Simulation summary

monoclinic C18H8N4O2 (space group C2/m), P = 2 GPa; HSE06+D3; volume: 9.0 Å³/atom [observed: C18H8N4O2 (C2/m) at ambient pressure: volume 10.04 Å³/atom (296 K, diffraction)]
PtLi7 (space group Fm-3m); MS2; volume: 15.4 Å³/atom